First-principles data

Within hybrid DFT (HSE06), η-Mn3N2 (-0.8% uniaxial strain along [001]) is found to have a theoretical band-gap energy of 0.0 eV.

Within TM, AlN in F-43m (-1% uniaxial strain along [110]) is found to have a cell volume per atom of 10 Å³/atom. As measured, unstrained AlN (P63mc) has a volume of 10.43 Å³/atom (diffraction).

Within PET-MAD-S 1.6 (machine-learned potential), geikielite (MgTiO3) (-1.5% uniaxial strain along [0001]) is found to have a direction-averaged lattice contribution to the thermal conductivity at 300 K of 12.92 W/(m·K), a lattice thermal conductivity perpendicular to the c axis at 300 K of 13.00 W/(m·K), a c-axis κ_lat at 300 K of 12.77 W/(m·K) and an average lattice thermal conductivity of the isotopically pure crystal at 300 K of 13.07 W/(m·K). When unstrained MgTiO3 (R-3) is measured, the thermal conductivity is 6.7 W/(m K) (ceramic, 298 K, 1.7% porosity).

Within DFT (r2SCAN), Li3TaTe4 in P-43m is found to have a ΔHf of -0.8 eV per atom.

Within PBEsol+D3(BJ), cubic Ag3SO4F in P-43m is found to have a lowest ω_opt(Γ) (< 0 if imaginary) of 16.35 1/cm.

rhombohedral La2FeZnO6 in R-3 (at 5 GPa) was studied in hybrid DFT (HSE06), where its net magnetic moment μ equals 0.2 μ_B/atom.

Within hybrid DFT (HSE06), L12 TaCo3 in Pm-3m (-0.75% biaxial strain in the (001) plane) is found to have a N(E) within ~0.2 eV of EF of 0.338 states/eV per atom, an avg. Fermi velocity vF of 4.551 10⁵ m/s, an E(ε) − E(0) of 1.942 meV atom⁻¹ and a mean in-plane normal stress in the tension-positive convention of -3.662 GPa.

Within DFT-PBEsol, Hg2Be4S3Se3 in P3m1 is found to have a ΔHf of -0.6 eV per atom.